Calculated properties

## TaNi₅ (C2/m)
MACE-MPA-0 (machine-learned potential) results
remark: without LO-TO splitting
maximum zone-center phonon frequency (no LO-TO splitting): 227 cm⁻¹

## Ag₂ZnSiS₂Te₂ (Fmm2)
vdW-DF-cx results
remark: doubtful: it includes the strain energy of another functional's geometry
formation energy per atom: -0.24 eV/atom

## TiNb₂Ga (P4/mmm)
HSE06 results
remark: doubtful: it includes the strain energy of another functional's geometry
formation energy per atom: -0.29 eV/atom

## BaPtSn₂Si (I4mm)
optB86b-vdW results
electronic density of states near the Fermi level (within about 0.4 eV): 0.326 states/eV per atom
mixing enthalpy with respect to I4mm BaPtSn₃ and I4mm BaPtSi₃: 19.04 meV per atom

## Co3Si (Pm-3m), +0.75% biaxial strain in the (111) plane
LDA (VWN) results
calculated band gap: 0.00 eV
experimental value: unstrained Co3Si (phase not stated): band gap 0 eV (metallic, no gap)

## Zr₂TeSe₆ (C2/m)
MACE-MPA-0 (machine-learned potential) results
frequency of the highest optical mode at Γ in the computed cell: 225.6 cm⁻¹

## K2NaInF6 (I4/m)
r2SCAN results
calculated Eg (direct): 6.481 eV

## cubic BaFeO3 (Pm-3m), +1.2% biaxial strain in the (111) plane
PBEsol results
magnetic moment per atom: 0.70 μB/atom
experimental value: unstrained BaFeO3 (cubic perovskite, Pm-3m): saturation moment per atom 0.7 μB (powder, in a saturating field, magnetisation)